Computed values

When Fe3GaO6 in R3 (-1% biaxial strain in the (0001) plane) is calculated with mBJ, the maximum local spin moment is 4.082 μ_B.
We ran PBEsol on ordered CuI0.25Cl0.75 in P-43m (biaxially strained by -3% in the (111) plane) (remark: without LO-TO splitting) and found that its ω_max(Γ) is 262 1/cm.
When FeZn3Si2O8 in P2_1/c is calculated with PBE+U, the net spin moment is 0.29 μ_B/atom.
When Rb4TiPtBr12 in P-3m1 is calculated with SevenNet-0 (machine-learned potential), the ΔEf is -1.36 eV/atom.
When CdHgZnSe3 in Imm2 is calculated with Stillinger-Weber (force field), the frequency of the lowest Γ-point optical mode (negative values denote imaginary frequencies) is 60.21 1/cm.
We ran revPBE+D3(BJ) on Li3SeS2 in P4/mmm (at 10 GPa) and found that its density of states within about 0.2 eV of the Fermi energy is 0.259 states/eV per atom.
When TiVSi4 in Amm2 (ε_[001] = -1.5%, uniaxial) is calculated with PBEsol, the density of states within about 0.2 eV of the Fermi energy is 0.530 states/eV per atom.
We ran PBE on BaZrO3 in Cmmm (fixed PbZrO3 cell) and found that its average nearest-neighbor distance is 2.274 Å and its average nearest-neighbor distance at the 5-coordinate Ba site is 2.969 Å.
When AsSI in Pnma (biaxially strained by +1% in the (001) plane) is calculated with rev-vdW-DF2, the average volume per atom is 27.4 Å³/atom.
We ran vdW-DF-C09 on SnReS4 in P-6m2 and found that its frequency of the lowest Γ-point optical mode (negative values denote imaginary frequencies) is 38.52 1/cm.
When Cd3SeTe2 in Imm2 (biaxially strained by +1.5% in the (010) plane) is calculated with HSE06@PBE, the calculated energy gap is 1.14 eV.
When Ge2BiSbSe5 in R3m (-1% biaxial strain in the (0001) plane) is calculated with rev-vdW-DF2, the lattice parameter a is 3.974 Å, the unit-cell parameter c is 51.29 Å, the crystallographic density Dx is 6.185 g/cm^3, the average nearest-neighbor distance is 2.760 Å, the shortest Sb–neighbor distance in the first coordination shell is 2.824 Å and the distance from antimony to the furthest atom in its first coordination sphere is 2.958 Å.
We ran EAM (force field) on Co2FeAl in Fm-3m and found that its bulk modulus K is 173 GPa.
When MgCo2Sn2S2 in C2/m is calculated with PET-OMat-S (machine-learned potential) (remark: without LO-TO splitting), the ω_max(Γ) is 462 1/cm.
We ran PBE on RuPbGeTaO6 in F-43m and found that its average volume per atom is 12.7 Å³/atom.
When Ni2In-type BaH2 is calculated with GW (G₀W₀@PBE), the calculated smallest direct gap is 4.182 eV.
When Co2Pd3Ni3Ge8 in Pm is calculated with PBE, the ΔEf is -0.31 eV/atom.
We ran PBEsol on zinc-blende Si0.5Ge0.5 and found that its isotropic shear modulus μ (Hill approximation) is 56.32 GPa, its Young's modulus (Voigt–Reuss–Hill average) is 137.4 GPa, its relative total energy (P-3m1 phase taken as zero) is -2.36 meV atom⁻¹, its polycrystalline Poisson's ratio ν (Hill average) is 0.220 and its Vickers hardness predicted by an empirical model is 8.504 GPa.
When cubic diamond (C) (biaxially strained by -1.5% in the (001) plane) is calculated with PET-OMat-S (machine-learned potential), the strain energy per atom is 9.343 meV atom⁻¹ and the mean biaxial stress (tension positive) is -17.70 GPa.
We ran PBEsol on InGaO3 in R3c (biaxially strained by -1.5% in the (0001) plane) and found that its lattice parameter a is 5.188 Å, its unit-cell parameter c is 14.00 Å, its crystallographic density Dx is 7.099 g/cm^3, its average nearest-neighbor distance is 1.966 Å, its shortest O–neighbor distance in the first coordination shell is 1.933 Å and its distance from oxygen to the furthest atom in its first coordination sphere is 2.241 Å.
When MgZnSSe in P3m1 is calculated with PBEsol0, the calculated energy gap is 3.66 eV.
When Pt2Si in I4/mmm (at 10 GPa) is calculated with r2SCAN, the average volume per atom is 14.9 Å³/atom. In the lab, Pt2Si (I4/mmm) at ambient pressure shows a volume of 15.49 Å³/atom (diffraction).
We ran PBE on ordered In0.75Ga0.25P in Cm (biaxially strained by +0.5% in the (100) plane) and found that its directional harmonic mean hole mass ⟨1/mh*⟩⁻¹ is 0.134 mₑ, its strain energy per atom is 0.503 meV atom⁻¹ and its mean biaxial stress (tension positive) is 0.680 GPa.
When tetragonal perovskite KNbO3 is calculated with WC, the average electron effective mass is 0.38 mₑ.